H4MnO2Cl2 (space group C2/m) was studied in revTPSS (remark: not the ground state), where its maximum site-projected spin moment equals 4.464 Bohr magnetons.
The (110) surface of zinc-blende ZnSe (space group F-43m) (16.2 Å film) was studied in r2SCAN, where its ionization potential (IP) equals 6.0 eV. As measured, it has an ionisation energy of 6.82 eV ((110) face).
A (11-20)-oriented surface of GaVC₂ (space group #156) (thickness t = 6.7 Å) was studied in PBE, where its work function φ equals 4.1 eV.
A (010)-oriented surface of TiRuO₄ (space group #65) (thickness t = 6.7 Å) was studied in PBE, where its surface energy per unit area equals 0.5 J/m2.
Within MACE-MPA-0 (machine-learned potential), aluminum is found to have a V/N of 16 Å^3/atom. In the lab, it shows a volume of 16.60 Å³/atom (diffraction).
A (100)-oriented surface of emplectite (CuBiS₂) (thickness t = 15.4 Å) was studied in PBEsol, where its computed smallest valence-to-conduction band gap at the same k-point equals 0.583 eV. In experiments on bulk CuBiS2 (Pnma), the band gap is 1.65 eV.
A (11-20)-oriented surface of silver subfluoride (Ag₂F) (thickness t = 6.1 Å) was studied in r2SCAN+SOC, where its electronic density of states near the Fermi level (within about 0.2 eV) equals 0.121 states/eV per atom.
Within HSE06, brookite (titanium dioxide) is found to have a computed band gap E_g of 3.9 eV. Experiment gives TiO2 (Pbca) a band gap of 3.2 eV (brookite).
Within LAK, bromine on the selenium site (Br_Se) (site 4 of 7) in ordered HfSe₁.₇₅Te₀.₂₅ (space group #6) (1 in every 14 substituted) (remark: doubtful: it includes the strain energy of another functional's geometry) is found to have a substitution energy E_sub of 0.1 eV.
SnGe₅ (space group #156) was studied in r2SCAN, where its computed band gap E_g equals 0.0 eV.
A (100)-oriented surface of ordered GaP₀.₅As₀.₅ (space group #31) (thickness t = 4.0 Å) was studied in PBE, where its surface energy per unit area equals 0.5 J/m2.
Hf2GeSiO8 (space group I-4) was studied in PBEsol, where its electron effective mass m* equals 1.20 m₀.
Within LDA, a (100)-oriented surface of byströmite (magnesium antimonate) (thickness t = 7.1 Å) (remark: doubtful: it includes the strain energy of another functional's geometry) is found to have a surface energy per unit area of 1.6 J/m2.
Within PBE+D3(BJ), magnesium metastannate (space group #8) (remark: doubtful: it includes the strain energy of another functional's geometry) is found to have an enthalpy of formation of -2.1 eV/atom.
A (11-20)-oriented surface of LaAgF₄ (space group #166) (thickness t = 6.2 Å) was studied in PBEsol, where its computed band gap E_g equals 2.7 eV.
rock-salt ZrN (space group Fm-3m) was studied in r2SCAN+rVV10, where its electronic density of states near the Fermi level (within about 0.2 eV) equals 0.322 states/eV per atom and its average band velocity magnitude at E_F equals 10.51 10⁵ m/s.